Computed values

formula	space group	system	experimental value	functional	result
ScHf<sub>3</sub>N<sub>5</sub>	No. 8	-	-	DFT-r2SCAN	ρ<sub>calc</sub> 9.38 g/cm3; cohesive energy 7.17 eV per atom
LaPt2PO	Cmcm	no spin	-	r²SCAN+rVV10	computed band gap 0.00 eV
MgFeAs	No. 129	NM calculation	-	DFT-r2SCAN	enthalpy of formation -0.17 eV per atom
Ni<sub>2</sub>Fe<sub>2</sub>O<sub>5</sub>	No. 12	-	-	r²SCAN+U	compression modulus 186 GPa
Zr<sub>2</sub>FeN	No. 194	double counting: fixed, bands: pbesol, kelvin: 600	-	PBEsol+DMFT at 600 K with a fixed double counting, paramagnetic	DMFT gap in the paramagnetic phase 0.0 eV; mass renormalisation factor within DMFT 1.75; Sommerfeld constant per formula unit calculated within DMFT 9.5 mJ/(mol K²); largest long-lived local moment of the paramagnet along a single axis from dynamical mean-field theory 0.62 Bohr magnetons; maximum DMFT instantaneous local moment √⟨m_z²⟩ 1.85 Bohr magnetons
iron phosphate (FePO<sub>4</sub>)	No. 2	-	FePO4 (P3121): volume = 13.73 Å³/atom (diffraction)	r²SCANh	cell volume per atom 13.0 Å³ per atom
TiFeIrSi	No. 216	-	-	DFT-r2SCAN	shear elastic modulus 85 GPa; E 227 GPa
Zn<sub>3</sub>O	No. 5	-	-	DFT-r2SCAN	magnetization M 0.00 μB per atom
Ni<sub>9</sub>Sn(110) surface	No. 83	-	-	DFT-r2SCAN	surface energy per unit area 2.14 J/m^2
Mn<sub>2</sub>GeC(10-12) surface	No. 194	-	-	DFT-r2SCAN	surface energy per unit area 1.43 J/m^2
OsSbTe	No. 61	-	-	r²SCAN+rVV10	enthalpy of formation -0.10 eV per atom
Y<sub>2</sub>Sc<sub>2</sub>ZrP<sub>3</sub>	No. 63	-	-	r²SCAN+rVV10	cell volume per atom 19.4 Å³ per atom
FePd<sub>6</sub>Au	No. 123	-	-	DFT-r2SCAN	magnetization M 0.66 μB per atom
Al2VO4	P-3m1	-	-	r²SCAN+U	enthalpy of formation -2.98 eV per atom
MgSn<sub>2</sub>As<sub>2</sub>	No. 166	-	-	DFT-r2SCAN	enthalpy of formation -0.26 eV per atom
MgTeO3	P-31c	-	-	DFT-HSE06	computed smallest direct band-gap energy E<sub>g</sub>,dir 4.82 eV